Cr2MnO8Ti (Cm) / PBEsol / volume 11.0 Å³ per atom
Ag2AlTi (Fm-3m) / MS2 / volume 16.3 Å³ per atom
Li2O3Si (Cmc21) / PET-MAD-S 1.6+D3(BJ) (machine-learned potential) / volume 9.5 Å³ per atom [lab value: volume = 9.83 Å³/atom (298 K, diffraction)]
tausonite (O3SrTi), biaxial ε∥ = -1.2%, (111) plane / mBEEF / volume 11.8 Å³ per atom [lab value: unstrained O3SrTi (Pm-3m): volume = 11.91 Å³/atom (diffraction)]
CoPtY2 (P4/mmm) / r2SCAN / volume 20.4 Å³ per atom
Ru2Sb3 (R-3c) / r2SCAN / volume 21.6 Å³ per atom
F6IrY (R-3) / SevenNet-0 (machine-learned potential) / volume 16.0 Å³ per atom
Ag8Ti (I4/mmm) / r2SCAN / volume 17.3 Å³ per atom
vacancy-ordered double perovskite Br6Rb2Se, external pressure of 4 GPa / HSE06 / volume 28.4 Å³ per atom
Al4Ir3Pt (Im-3m) / PBEsol / volume 13.6 Å³ per atom
SeSn (R-3m) / optB86b-vdW / volume 28.7 Å³ per atom [lab value: SeSn (Fm-3m): volume = 27.27 Å³/atom (diffraction)]
CoFe5MnPt (Amm2), external pressure of 5 GPa / PBEsol / volume 11.5 Å³ per atom
C10H6Te2 (P-1) / rVV10 (remark: doubtful: the cell isn't fully relaxed) / volume 12.6 Å³ per atom [lab value: volume = 13.11 Å³/atom (298 K, diffraction)]
AlIn3N6Sc2 (P3m1) / PBEsol / volume 11.4 Å³ per atom
C4H11NO2S (Pmn21) / r²SCAN+D3(BJ)-ATM / volume 8.6 Å³ per atom [lab value: volume = 8.89 Å³/atom (100 K, diffraction)]
AsB2Bi (R3m), under uniaxial strain of -2% in the [11-20] direction / PET-MAD-S 1.6+D3(BJ) (machine-learned potential) / volume 16.6 Å³ per atom
AlGe4In3O14 (R-3m) / r2SCAN / volume 10.2 Å³ per atom
PbZn2O3 (Immm), at 5 GPa / HSE06 / volume 12.2 Å³ per atom
AgCo6Ni (P4/mmm), external pressure of 9 GPa / MACE-MPA-0 (machine-learned potential) / volume 11.3 Å³ per atom
Mo3Co3Cu (R3m), at 16 GPa / r2SCAN (remark: doubtful) / volume 12.4 Å³ per atom
C4H6I2N2Zn (Cmcm), external pressure of 4 GPa / r²SCAN+D3(BJ) / volume 13.5 Å³ per atom [lab value: C4H6I2N2Zn (Cmcm) at ambient pressure: volume = 17.37 Å³/atom (220 K, diffraction)]
chalcopyrite CuGaS2 (I-42d), under uniaxial strain of -2% in the [110] direction / CHGNet 0.3.0 (machine-learned potential) / volume 19.0 Å³ per atom [lab value: unstrained CuGaS2 (I-42d): volume = 18.75 Å³/atom (diffraction)]
NbW2Pt2Al4 (C222), at 4 GPa / HSE06 / volume 15.1 Å³ per atom
Al8Ir (I4/mmm), external pressure of 5 GPa / PBEsol / volume 14.7 Å³ per atom
N3Nb2V (R32) / r2SCAN / volume 10.2 Å³ per atom
HNaSe (C2/m) / rev-vdW-DF2 / volume 23.9 Å³ per atom
Au2Mg3Pt (P4/mmm) / LDA / volume 16.2 Å³ per atom
NiPt3Si8 (Pm-3m), biaxial ε∥ = -1.2%, (110) plane / r2SCAN / volume 15.2 Å³ per atom
Al5As5InSb (Cm), under uniaxial strain of +1.6% in the [010] direction / PBEsol / volume 24.9 Å³ per atom
Cd7HgS7Se (R3m), under uniaxial strain of +1% in the [0001] direction / Stillinger-Weber (force field) / volume 25.4 Å³ per atom
blue gold (AuIn2), biaxial ε∥ = -1.5%, (110) plane / r2SCAN / volume 23.4 Å³ per atom [lab value: unstrained AuIn2 (Fm-3m): volume = 22.91 Å³/atom (diffraction)]
TaSe2 (Fmm2), +2% biaxial strain in the (010) plane / r²SCAN+D3(BJ) / volume 23.1 Å³ per atom [lab value: unstrained TaSe2 (P63/mmc): volume = 21.67 Å³/atom (diffraction)]